Computed values

[PBEsol] tetragonal Nb3V2N5 [I4/mmm], under biaxial strain of -1.5% in the (001) plane: out-of-plane strain ε⊥ for the (001) orientation = 1.028 %
[PBEsol] BaAl2HfO6 [P4/mmm]: hole effective mass mh* harmonically averaged over directions = 1.952 mₑ
[LDA] hexagonal HfZrTiN3 [P-6m2]: density of electronic states g(E) within roughly 0.4 eV on either side of the Fermi level = 0.301 states/eV per atom
[mBJ] Ba2ZrSnO6 [P4/mmm], +2.4% biaxial strain in the (001) plane (remark: doubtful): hole effective mass mh* harmonically averaged over directions = 1.797 mₑ
[PBE] L11 CuPt [R-3m]: density of electronic states g(E) within roughly 0.2 eV on either side of the Fermi level = 0.434 states/eV per atom, Fermi-surface average of vF = 7.293 10⁵ m/s
[HSE06@PBE] cubic KNaGeF6 [F-43m]: computed energy band gap = 8.03 eV
[PBE] tetragonal HoMn9Ge2 [I4_1/amd]: cell parameter a = 9.911 Å, lattice constant c = 6.371 Å
[PBEsol] rhombohedral ordered Cs0.5K0.5Cl [R-3m]: computed direct band gap = 4.910 eV
[revPBE] tetragonal ordered In0.5Al0.5Sb [P-4m2] (remark: without LO-TO splitting): highest Γ-point phonon frequency = 296 cm-1
[HSE03] trigonal Mg3CuZn2O6 [P3m1]: maximum spin magnetic moment on a single atom = 0.779 μB
[PBEsol] tetragonal Fe3PtCo [P4mm] (remark: doubtful): density of electronic states g(E) within roughly 0.2 eV on either side of the Fermi level = 0.739 states/eV per atom, near-EF spin polarization = -35.08 %
[PBEsol] Sn2HfRuO6 [P4/mmm], at 8 GPa: cell parameter a = 3.946 Å, lattice constant c = 7.922 Å, ρ = 8.252 g/cm^3, mean nearest-neighbour distance = 2.118 Å, distance from ruthenium to the closest atom in its first coordination shell = 1.933 Å, largest Ru–ligand distance in the first coordination shell = 1.973 Å
[PBE] Li2PbSn [P4/mmm]: cell parameter a = 4.966 Å, lattice constant c = 3.500 Å, ρ = 6.538 g/cm^3, mean nearest-neighbour distance = 3.038 Å, distance from lead to the closest atom in its first coordination shell = 3.038 Å, largest Pb–ligand distance in the first coordination shell = 3.038 Å
[revPBE] In2PN [P-4m2]: volume = 21.3 Å³ per atom
[MACE-MPA-0 (machine-learned potential)] tetragonal MoO2 [P4_2/mnm], cell parameters taken from PbO2 (remark: without LO-TO splitting): highest Γ-point phonon frequency = 327 cm-1; vs experiment: MoO2 (monoclinic, P21/c): highest zone-centre phonon 740 cm⁻¹ (film, Raman spectroscopy)
[LDA] monoclinic HfPtSe4 [P2/m]: volume = 21.7 Å³ per atom
[PBE] tetragonal Fe3Co2Pt [P4/mmm]: E_form = -0.09 eV per atom
[PBEsol] orthorhombic ordered Ga0.2Al0.8Sb [Imm2], +1.5% (100) biaxial strain, out-of-plane dimension fixed: mean nearest-neighbour distance = 2.686 Å, distance from gallium to the closest atom in its first coordination shell = 2.678 Å, largest Ga–ligand distance in the first coordination shell = 2.684 Å
[Stillinger-Weber (force field)] tetragonal ordered Cd0.5Hg0.5S [P-4m2]: volume = 25.0 Å³ per atom
[LDA] orthorhombic HfSiO4 [Cmmm], under biaxial strain of +1.2% in the (100) plane: computed energy band gap = 1.76 eV; vs experiment: unstrained HfSiO4 (amorphous): band gap 6.0 eV
[SevenNet-0 (machine-learned potential)] hexagonal MoP [P6_3/mmc]: volume = 14.7 Å³ per atom; vs experiment: MoP (P-6m2): volume 14.35 Å³/atom (diffraction)
[PBE+D3(BJ)] trigonal NbS2 [P-3m1], under biaxial strain of +2% in the (0001) plane (remark: without LO-TO splitting): highest Γ-point phonon frequency = 390 cm-1; vs experiment: unstrained NbS2 (3-layer polytype, R3m): highest zone-centre phonon 450 cm⁻¹ (Raman spectroscopy)
[PET-OMat-S (machine-learned potential)] monoclinic PdAg3Au2Sn2 [Pm]: E_form = -0.14 eV per atom
[PBE] cubic Sr2LaIn [Fm-3m]: volume = 38.2 Å³ per atom
[SCAN] CsCl-type SnSb [Pm-3m]: E_form = 0.21 eV per atom
[PBE] MnFeP2Te6, 2D slab (remark: doubtful): work function φ = 4.50 eV
[PBEsol] orthorhombic MoTeO4 [Cmmm]: E_form = -1.34 eV per atom
[PBEsol] monoclinic Hf2TiVO8 [P2], +1.2% strain applied along the [010] axis: cell parameter a = 5.411 Å, b = 5.528 Å, lattice constant c = 5.649 Å, ρ = 6.516 g/cm^3, mean nearest-neighbour distance = 1.937 Å, distance from hafnium to the closest atom in its first coordination shell = 2.036 Å
[PBEsol] α-cristobalite GeO2 [P4_12_12], -0.5% strain applied along the [110] axis: lowest Γ-point phonon frequency excluding acoustic modes (imaginary reported as negative) = 69.58 cm-1, average high-frequency dielectric constant = 2.966, n∞ (orientational average) = 1.722; vs experiment: unstrained GeO2 (P42/mnm): electronic permittivity 4.1 (in the basal plane); unstrained GeO2 (amorphous): refractive index 1.61 (at 587.1 nm)
[rigid-ion Morse (force field)] trigonal BaSrCaMgSn2O8 [P3m1]: volume = 15.5 Å³ per atom
[r2SCAN+rVV10] trigonal LiSbO2 [P3m1], under 1 GPa (remark: doubtful: it relaxed to a cell whose proportions differ from the given one's by over 8%): volume = 15.3 Å³ per atom
[LAK] GeSnO3 [Pm-3m], on the lattice of GeTiO3: computed energy band gap = 2.46 eV